GeBi2Te4 [R-3m], ultrathin sheet, 1 layer
functional: vdW-DF-cx
IP: 5.3 eV

α-GeSe [Pnma], sheet, 2 layers
functional: LDA
IP: 4.5 eV
observed: GeSe (orthorhombic (GeS-type, Pnma)): ionisation energy = 5.47 eV (photoemission)

Mg2Sb2SeS5, ultrathin sheet
functional: PBE+D3
remark: doubtful
IP: 6.2 eV

Al2NP [R3m], (11-20) surface, 3.4 Å film
functional: RPBE
IP: 5.7 eV

titanium(IV) oxide(001) slab [Pnma], 13.5 Å film
functional: GGA-PBEsol
IP: 6.7 eV
observed: TiO2 (P42/mnm): ionisation energy = 7.36 eV (single crystal, (001) face, photoelectron spectroscopy)

In3GaAlP5 [R3m], (11-20) surface, 8.1 Å film
functional: GGA-PBEsol
IP: 5.4 eV

1T-SnSSe, ultrathin sheet, 2 layers
functional: LDA
remark: doubtful
IP: 6.8 eV

SrFCl [P63/mmc], (11-20) surface, 6.2 Å film
functional: HSE06@PBE
IP: 7.3 eV

Hg4CdSeTe4(11-20) slab [R3m], 4.6 Å film
functional: r2SCAN+rVV10
IP: 5.3 eV

BeZn2S2Te(010) slab [Imm2], 3.9 Å film
functional: GGA-PBE
IP: 4.7 eV

alpha-copper indium selenide(110) slab, 4.1 Å film
functional: GGA-PBE
IP: 5.1 eV
observed: CuInSe2 (I-42d): ionisation energy = 5.65 eV (single crystal, (011) face, photoelectron spectroscopy)

CdMgSTe [P3m1], (11-20) surface, 4.3 Å film
functional: GGA-PBEsol
IP: 6.1 eV

marcasite-type OsP2 [Pnnm], (010) surface, 5.9 Å film
functional: GGA-PBE
IP: 5.1 eV

Sc2GaN3(10-10) slab [P-3m1], 10.9 Å film
functional: PW91
IP: 4.1 eV

Ga2TeSe, ultrathin sheet
functional: revPBE
IP: 5.2 eV

wurtzite InN [P63mc], (11-20) surface, 9.0 Å film
functional: PW91
IP: 5.4 eV

β-zirconium(II) iodide, ultrathin sheet, 1 layer
functional: rev-vdW-DF2
IP: 4.4 eV

Cu2WP2Cl2, neutral vacancy on the Cl sublattice in a sheet, 28-atom cell
functional: r2SCAN+rVV10
remark: doubtful
IP: 4.8 eV

CaTi2O5(010) slab [Pmmn], 5.9 Å film
functional: GGA-PBE
IP: 6.7 eV

galena (lead monosulfide), (001) slab, 12.1 Å film
functional: GGA-PBEsol
IP: 4.6 eV
observed: PbS (Fm-3m): ionisation energy = 5 eV (photoemission threshold)

CdSe, (10-10) film, about 11 Å thick
functional: r²SCAN
IP: 5.9 eV

O3I [P-1], ultrathin sheet, 2 layers
functional: PBE0@PBE
IP: 9.6 eV

Ga5PAs4 [R3m], (11-20) surface, 4.0 Å film
functional: optB88-vdW
IP: 5.4 eV

rutile-type silicon(IV) oxide(110) slab, 6.0 Å film
functional: GGA-PBE
IP: 8.1 eV
observed: SiO2 (amorphous): ionisation energy = 9.4 eV

NaSnN(11-20) slab [P6_3mc], 5.0 Å film
functional: GGA-PBEsol
IP: 3.0 eV

CdMnCl4, ultrathin sheet
functional: rSCAN
IP: 6.8 eV

TlGaSeTe [R3m], ultrathin sheet, 2 layers
functional: rev-vdW-DF2
remark: doubtful
IP: 6.1 eV

HfTiO4 [C2/m], (100) surface, 5.0 Å film
functional: GGA-PBEsol
IP: 6.0 eV

4H-stannic sulfide, ultrathin sheet, 3 layers
functional: RPBE+D3
IP: 6.6 eV
observed: SnS2 (P-3m1): ionisation energy = 6.54 eV

Sc2Sb2S3Te3, ultrathin sheet
functional: GGA-PBE
remark: doubtful
IP: 5.6 eV

6H-zinc monosulfide(10-10) slab, 10.9 Å film
functional: LAK
IP: 5.4 eV
observed: ZnS (phase not stated): ionisation energy = 7.5 eV

InAlN2(11-20) slab [P3m1], 4.9 Å film
functional: PBE0@PBE
IP: 6.3 eV